Computed values

## CsRbGeBr4 [I4mm], -1% biaxial strain in the (110) plane
r2SCAN+D3(BJ)-ATM results
average volume per atom: 37 Å³ per atom

## orthorhombic NiAl [Pmmn, no. 59]
DFT (PBEsol) results
average volume per atom: 12 Å³ per atom
experiment: NiAl (Pm-3m): volume 11.96 Å³/atom (diffraction)